Computed values

[PBEsol] orthorhombic InGaN2 [Pmc2_1]: a-axis length = 3.339 Å, cell length b = 5.844 Å, unit cell dimension c = 5.450 Å, density = 6.638 g/cm^3, mean distance to the closest neighbouring atom = 1.998 Å
[PBE] hexagonal Sc2Ta2Al3 [P6/mmm], ε_biax = +1% in the (0001) plane: DOS near EF (about ±0.2 eV) = 0.581 states/eV per atom
[PBEsol] cubic perovskite BaGeO3, C2/m starting geometry: ΔHf = -2.27 eV/atom
[PBEsol] SrPbSn2O6 [Pmm2] (remark: doubtful): direction-averaged hole mass mh (harmonic mean) = 1.637 m₀
[PBE] FeSi-type RuSi [P213], at 1.5 GPa (remark: without LO-TO splitting): highest phonon wavenumber at q = 0 (without LO–TO splitting) = 436 1/cm
[PBE] orthorhombic YCr3Fe9 [Imm2]: a-axis length = 4.677 Å, cell length b = 8.327 Å, unit cell dimension c = 8.370 Å
[r2SCAN] half-Heusler HfNiSn, -4.5% [111] uniaxial strain: energy difference ΔE with respect to the unstrained lattice = 26.05 meV per atom, tension-positive uniaxial stress = -9.978 GPa
[PBE0@PBE] tetragonal PbGeO2 [P4/nmm]: computed band gap = 2.62 eV
[PET-OMAD-S (machine-learned potential)] HgZnS2 [R3m] (remark: without LO-TO splitting): highest phonon wavenumber at q = 0 (without LO–TO splitting) = 323 1/cm
[MS2] wurtzite GaP [P63mc]: computed min. direct gap = 1.780 eV [observed: GaP (P63mc): band gap = 2.19 eV (nanostructure, film, 10 K, photoluminescence excitation)]
[LDA] trigonal Ga3P2Sb [P3m1]: DOS near EF (about ±0.2 eV) = 0.037 states/eV per atom
[PET-OMat-S+D3(BJ) (machine-learned potential)] orthorhombic W3MoS8 [Imm2], +4.5% [001]/[010] shear strain: energy difference ΔE with respect to the unstrained lattice = 1.321 meV per atom, tangential stress = 0.459 GPa
[PBE] tetragonal YCu4Al8 [I4/mmm], +1.5% [110] uniaxial strain: atomic volume = 15.6 Å^3/atom
[PET-OMAD-S (machine-learned potential)] hexagonal Ge3Si [P-6m2], +3% [0001] uniaxial strain: energy difference ΔE with respect to the unstrained lattice = 7.953 meV per atom, tension-positive uniaxial stress = 3.832 GPa
[MACE-MPA-0 (machine-learned potential)] trigonal MoSi4C5 [P3m1]: incompressibility = 195 GPa
[AM05] Li2MnV3O8 [P63mc]: maximum atom-resolved spin moment = 3.606 μ_B
[PBE+D3(BJ)] trigonal ZrSn4S10 [P-3m1]: atomic volume = 22.4 Å^3/atom
[SevenNet-l3i5 (machine-learned potential)] orthorhombic SrSnO3 [Pnma]: atomic volume = 13.8 Å^3/atom [observed: volume = 13.13 Å³/atom (diffraction)]
[PBEsol] TiSi [Cmmm], +2% uniaxial strain along [001]: a-axis length = 3.576 Å, cell length b = 4.110 Å, unit cell dimension c = 3.864 Å, density = 4.441 g/cm^3, mean distance to the closest neighbouring atom = 2.633 Å, distance from titanium to the closest atom in its first coordination shell = 2.633 Å [observed: unstrained TiSi (orthorhombic, Pnma): density = 4.34 g/cm³ (printed as specific gravity)]
[rVV10] L12 Ag3In, +3% [001] uniaxial strain (remark: doubtful: the k-mesh, or the interpolation on it, may be too coarse): lowest ω_opt(Γ) (< 0 if imaginary) = 79.24 1/cm
[r2SCAN] monoclinic Ga4PAs3 [Pc], ε_biax = +2% in the (010) plane: direction-averaged hole mass mh (harmonic mean) = 0.135 m₀
[PBE0@PBE] beta-quartz SiO2, +1% biaxial strain parallel to (0001), zero out-of-plane strain: computed min. direct gap = 8.343 eV [observed: unstrained SiO2 (P42/mnm): optical gap = 8.75 eV (single crystal, 290 K, optical absorption threshold)]
[PBE] monoclinic ScAlGaN3 [C2/c] (remark: doubtful): conduction-band effective mass = 0.56 m₀
[PET-OMAD-S+D3(BJ) (machine-learned potential)] monoclinic Sc2AlN3 [C2/m], C2/m-type order, 44% pairs of dissimilar atoms: atomic volume = 10.0 Å^3/atom
[LDA] trigonal MoSiC2 [P3m1], +2.4% biaxial strain parallel to (0001), zero out-of-plane strain: DOS near EF (about ±0.2 eV) = 0.315 states/eV per atom, Fermi velocity averaged over the Fermi surface = 3.316 10⁵ m/s
[PBEsol] hexagonal NbB2: DOS near EF (about ±0.2 eV) = 0.339 states/eV per atom, Fermi velocity averaged over the Fermi surface = 8.182 10⁵ m/s
[PET-OMat-S (machine-learned potential)] hexagonal Pd4GeSi [P-6m2]: ΔHf = -0.46 eV/atom
[PBEsol] NaCl-type CuO, pressure: 4 GPa: atomic volume = 8.9 Å^3/atom [observed: CuO (C2/c) at ambient pressure: volume = 10.11 Å³/atom (diffraction)]
[SevenNet-l3i5 (machine-learned potential)] orthorhombic FeCoPtNi [Pmmm]: ΔHf = -0.14 eV/atom
[PBE] tetragonal RuCuAl4 [P4/mmm], +4.5% [100]/[001] shear strain: DOS near EF (about ±0.2 eV) = 0.342 states/eV per atom
[PBEsol] tetragonal LiAlH4 [I4_1/a], -1% [001] uniaxial strain: atomic volume = 8.4 Å^3/atom [observed: unstrained LiAlH4 (P21/c): volume = 11.47 Å³/atom (diffraction)]
[PBEsol] NaScHf2O6 [Pmm2], at 1.5 GPa: computed band gap = 3.03 eV